First-principles data

Compound; Symmetry; System; Functional; Remark; Result; lab value
FeSrO2; P4/mmm; +0.8% biaxial strain in the (001) plane; PBE; -; calculated band gap 0.00 eV; -
SnGe2O6; C2; -; TPSS; doubtful; hole mass (harmonic mean over directions) 5.620 m_e; -
LiV2O4; P21/m; -3% uniaxial strain along [001]; PBE; -; net moment 0.43 μB/atom; -
Ni5PdFeMn; P4/mmm; -1.5% biaxial strain in the (001) plane; PBEsol; -; net moment 1.18 μB/atom; -
GaCuOS; P3m1; -; SevenNet-l3i5 (machine-learned potential); without LO-TO splitting; top optical phonon 376 cm-1; -
ordered Cd0.5Zn0.5Se; R3m; -; HSE06@PBE; -; calculated smallest direct gap 1.597 eV; Cd0.5Zn0.5Se (alloy, F-43m): band gap = 2.1 eV (experimental value quoted from Adachi's 2009 compilation)
ordered Ta1.5Nb1.5CP2; P-3m1; -; PBEsol; -; density of states within about 0.4 eV of the Fermi level 0.679 states/eV per atom; -
ordered In0.2Ga0.6Al0.2N; R3m; -; PET-OMat-S (machine-learned potential); -; energy of formation -0.54 eV/atom; -
CuSnO2; P4/nmm; -; LDA; -; energy of formation -1.07 eV/atom; -
ordered AgMg0.5Hg0.5AsS3; P1; -0.75% uniaxial strain along [100]; PET-MAD-S 1.6 (machine-learned potential); -; volume 22.5 Å³/atom; -
ordered In0.5Sc0.5N; P3m1; -; LDA; -; mean electron mass 0.22 m_e; -
VSc2N3; P-3m1; +3.6% uniaxial strain along [11-20]; LDA; -; "lattice constant a 3.039 Å; lattice constant c 7.379 Å; density 5.038 g/cm³; mean distance to the nearest neighbour 2.109 Å; shortest distance from N to its first shell of neighbours 2.052 Å; longest distance from N to its first shell of neighbours 2.207 Å"; -
Pt3TeS2Se3; -; two-dimensional (2D) nanosheet, +1% biaxial strain in its plane; PBEsol; -; electron affinity 4.36 eV; -
In2Ga3AlN6; P3m1; +1.6% biaxial strain in the (11-20) plane; GFN1-xTB (tight binding); -; volume 14.5 Å³/atom; -
In2NBr; P-6m2; -; rVV10; -; energy of formation -0.09 eV/atom; -
Sn3S4Se2; C2/m; C2/m order with 39% unlike pairs; PBEsol; -; calculated band gap 0.73 eV; -
ordered Zr0.5Ti0.5O2; I-4m2; +1% biaxial strain in the (001) plane; PBEsol; -; "lowest optical phonon at the zone centre (negative if imaginary) -174.4 cm⁻¹; mean electronic relative permittivity 5.629"; -
BaGdAgTe3; Cmcm; -; PBE+U; -; "lattice constant a 4.555 Å; lattice constant b 15.17 Å; lattice constant c 11.58 Å"; -
TiNbSi4; F222; -; PBE; -; energy of formation -0.56 eV/atom; -
AsCoO2S; Pmm2; at 4.5 GPa; rev-vdW-DF2; -; "lattice constant a 3.388 Å; lattice constant b 4.108 Å; lattice constant c 4.682 Å; density 5.044 g/cm³; mean distance to the nearest neighbour 1.973 Å; mean distance from the As site to its 8 nearest neighbours 2.565 Å"; -
MoReN2O2; Pc; at 4 GPa; LDA; -; density of states within about 0.4 eV of the Fermi level 0.311 states/eV per atom; -
chalcopyrite ZnSiAs2; -; -; PET-OMat-S (machine-learned potential); -; "elastic constant C44 58.06 GPa; Poisson's ratio (Hill average) 0.228; longitudinal speed of sound in a polycrystal 5.266 km/s; transverse speed of sound in a polycrystal 3.125 km/s; elastic Debye temperature 366.3 K"; Debye temperature = 346.6 K (chalcopyrite, calorimetric, extrapolated to 0 K, heat capacity)
GaS; F-43m; -; r2SCAN; -; "density of states at the Fermi level 0.834 states/eV per atom; mean Fermi velocity 3.706 10⁵ m/s"; -
Cu; Fm-3m; -; PBEsol; -; elastic constant C44 91.23 GPa; C44 = 75 GPa (cubic, single crystal, 298 K)
LiO8; C2/m; -1% biaxial strain in the (001) plane; PBE+D3(BJ); -; volume 10.3 Å³/atom; -
Ba2ZrSnO6; Fm-3m; -; RPBE; -; volume 15.2 Å³/atom; -
WMoSe4; Pmmn; +1% uniaxial strain along [010], other dimensions held; GFN1-xTB (tight binding); -; lowest optical phonon at the zone centre (negative if imaginary) 18.90 cm⁻¹; -
AuNb3; Pm-3n; +4.5% uniaxial strain along [110]; PBEsol; -; "density of states within about 0.2 eV of the Fermi level 1.375 states/eV per atom; energy relative to the unstrained cell 15.24 meV/atom; uniaxial stress, positive in tension 6.902 GPa"; -
Ti2CN; P4/mmm; -; PBE; -; energy of formation -1.35 eV/atom; -
Cu2CN2; I4/mmm; -1.5% biaxial strain in the (100) plane; vdW-DF-cx; -; "energy relative to the unstrained cell 1.502 meV/atom; mean in-plane stress, positive in tension -1.621 GPa"; -
VNbTi2N4; R3m; -3% biaxial strain in the (10-10) plane; PBEsol; -; "density of states within about 0.2 eV of the Fermi level 0.499 states/eV per atom; energy relative to the unstrained cell 32.19 meV/atom; mean in-plane stress, positive in tension -18.40 GPa"; -
PtSe; Fm-3m; -; r2SCAN; -; "density of states within about 0.2 eV of the Fermi level 0.486 states/eV per atom; mean Fermi velocity 11.54 10⁵ m/s; shear modulus (Hill average) 38.47 GPa; Young's modulus (Hill average) 106.1 GPa; elastic constant C11 276.7 GPa; elastic constant C12 81.35 GPa"; -